Computed values

compound & space group & case & method & remark & result & lab value \\
\hline
Fe5In & Cmmm, No. 65 & - & MACE-MPA-0 (machine-learned potential) & - & mean atomic volume 13.3 Å3/atom & - \\
Mn2C & Pnnm, No. 58 & - & r2SCAN-L & - & net spin moment 1.62 μB/atom & - \\
Cu4LiAl & C2/m, No. 12 & uniaxial strain ∥ [001]: +2% & vdW-DF2 & - & mean atomic volume 13.6 Å3/atom & - \\
LiAgScAlSe4 & Aem2 & - & r2SCAN & doubtful & orientationally averaged effective hole mass (harmonic average) 0.799 m_e & - \\
Ru2As3N & Pm & - & PET-MAD-S 1.6 (machine-learned potential) & - & mean atomic volume 14.8 Å3/atom & - \\
Co2Pt3Ni3 & Cm & - & PET-OMat-S (machine-learned potential) & - & polycrystalline shear modulus in the Voigt-Reuss-Hill approximation 88.20 GPa; Young's modulus E in the Hill approximation 232.4 GPa; VRH Poisson's ratio 0.318; polycrystalline longitudinal elastic wave velocity vl 4.833 km/s; isotropic aggregate VS 2.499 km/s; Debye temperature (elastic) 354.9 K & - \\
RbLi2BrCl2 & Immm, No. 71 & uniaxial strain ∥ [010]: -1.6% & PBEsol & - & electron effective mass m* 0.39 m_e & - \\
HfGeO4 & Cmmm, No. 65 & - & HSE06 & - & compression modulus 244 GPa & HfGeO4 (I41/a): bulk modulus = 242 GPa (high-pressure angle-dispersive powder X-ray diffraction) \\
Mg10N4SeS3 & P1, No. 1 & - & HSE06 & - & computed Eg (direct) 2.343 eV; polycrystalline shear modulus in the Voigt-Reuss-Hill approximation 45.28 GPa; Young's modulus E in the Hill approximation 116.3 GPa; VRH Poisson's ratio 0.284; polycrystalline longitudinal elastic wave velocity vl 7.192 km/s; isotropic aggregate VS 3.951 km/s & - \\
C36H22Br3N10 & P-1, No. 2 & under an applied pressure of 0.5 GPa & HSE06+D3(BJ) & - & mean atomic volume 11.3 Å3/atom & C36H22Br3N10 (P-1) at ambient pressure: volume = 12.88 Å³/atom (293 K, diffraction) \\
Pb2ZrTiO6 & Pmm2, No. 25 & - & PBEsol & doubtful & orientationally averaged effective hole mass (harmonic average) 0.516 m_e & - \\
Sr2CoGe & R3m, No. 160 & +2% uniaxial deformation along [0001], cell otherwise fixed & HSE06 & - & computed energy gap 0.00 eV & - \\